DFT results

Calculations on a germanium-for-zinc substitution (GeZn) in chalcopyrite ZnSiAs₂ (dopant: Ge, 6.25%) with HSE yield a theoretical widest gap near the Fermi level of 0.732 eV, a theoretical gap between filled and empty levels of 0.469 eV, a net spin moment of the cell of 0.000 μB and a largest spin moment on one atom of 0.000 μB. Experiment gives undoped ZnSiAs2 (I-42d) a band gap of 1.7 eV.

With PET-OMAD-S (machine-learned potential), we obtain for the (001) surface of Y2Pt2In3 (C2/m) (13.6 Å film) a surface energy of 1.10 J/m².

Calculations on a (101̄0)-oriented surface of Mg₂Ga intermetallic (R32, no. 155) (4.6 Å thick) with GGA-PBEsol (remark: doubtful) yield a density of states within about 0.2 eV of the Fermi level of 0.481 states/eV per atom.

With rVV10, we obtain for a neutral aluminum antisite on the selenium site (AlSe) (site 3 of 8) in InGa₂AlSe₄ (indium gallium aluminum selenide) (P3m1, no. 156) (48-atom supercell, referenced to the pure elements) a defect formation energy of 2.87 eV.